DFT results

Q: What does PW91 give for Ni3Pt (space group Cmmm)?
A: The E_form is -0.03 eV/atom.

Task: estimate the PBE+D3 result for nitratine (NNaO3) ((0001)-plane biaxial strain: -1%).
Answer: energy relative to the unstrained structure 0.493 meV atom⁻¹ and half-trace of the in-plane stress tensor (compression negative) -0.635 GPa

Q: What does r2SCAN give for NbP (space group I41md) (-3% biaxial strain in the (110) plane) (remark: without LO-TO splitting)?
A: The maximum zone-center phonon frequency (no LO-TO splitting) is 413 cm-1.
In experiments on unstrained NbP (I41md), the highest zone-centre phonon is 391 cm⁻¹ (single crystal, Raman at room temperature).

Task: estimate the PBEsol result for SrRu2As2 (space group I4/mmm) (-2% uniaxial strain along [100]) (remark: without LO-TO splitting).
Answer: maximum zone-center phonon frequency (no LO-TO splitting) 288 cm-1

Task: estimate the PBEsol result for Hf2YZr (space group Pmm2) (uniaxial strain ε = +2.4% along [001]).
Answer: largest Hf–ligand distance in the first coordination shell 3.479 Å and average strain perpendicular to the loading direction -0.548 %

Q: What does PBE give for Ge2CO6 (space group C222) (on the lattice of Si2CO6)?
A: The nearest-neighbor distance averaged over all atoms is 1.511 Å and the average distance from the Ge site to its 4 nearest neighbors is 1.704 Å.

Task: estimate the PBE result for AgCu2Ni (space group R3m) (uniaxial strain ε = +1% along [0001]).
Answer: average strain perpendicular to the loading direction -0.263 %

Q: What does GLLB-SC give for InN3ScY (space group C2/m) (under 4 GPa)?
A: The hole effective mass m_h* harmonically averaged over directions is 0.669 mₑ.

Task: estimate the r2SCAN result for HfMoN2 (space group P-3m1).
Answer: average Fermi velocity 4.076 10⁵ m/s

Q: What does PBEsol give for GeSi5 (space group P3m1)?
A: The bulk modulus K is 90 GPa.

Q: What does r2SCAN+rVV10 give for BiClMn2 (space group P-6m2)?
A: The computed direct gap E_g,dir is 0.361 eV.

Q: What does PBE give for ordered CsO3Br0.5Cl0.5 (space group Cm)?
A: The hole effective mass m_h* harmonically averaged over directions is 2.748 mₑ.

Task: estimate the PBEsol result for HfZrTiN3 (space group P3m1) (+2.4% biaxial strain in the (0001) plane).
Answer: atomic volume 11.1 Å3/atom

Task: estimate the LDA result for AgInS2 (space group R3m).
Answer: computed direct gap E_g,dir 0.647 eV
When AgInS2 (chalcopyrite, I-42d) is measured, the band gap is 1.9 eV (direct, at unspecified low temperature, electroreflectance).

Q: What does PBE give for Cu2Co2AsSb (space group P4mm) (+1.5% uniaxial strain along [110])?
A: The N(E) within ~0.2 eV of E_F is 0.754 states/eV per atom, the DOS spin polarization near E_F is 21.01 %, the largest on-site spin moment is 0.296 μB, the energy relative to the unstrained structure is 0.994 meV atom⁻¹ and the axial stress under uniaxial loading (tensile positive) is 1.624 GPa.

Q: What does PBEsol give for ordered Sn0.5GeSi1.5N4 (space group C2/m) (uniaxial strain ε = +1.2% along [100])?
A: The computed direct gap E_g,dir is 1.131 eV.